DFT results

At the SevenNet-0 (machine-learned potential) level, ordered SnS0.5Te0.5 [R-3m, #166] shows a volume of 29 Å³ per atom.

At the PET-OMat-S (machine-learned potential) level, 3C-Ag shows a volume of 18 Å³ per atom. Experiment gives it a volume of 16.87 Å³/atom (diffraction).

According to DFT-PBEsol, titanium tantalum aluminum carbide (Ti2TaAlC2) [P6_3/mmc, #194] has a volume of 13 Å³ per atom.

At the PET-MAD-S 1.6 (machine-learned potential) level, the Pd-Cu-In-Bi compound PdCuInBi [P3m1, #156] shows a volume of 20 Å³ per atom.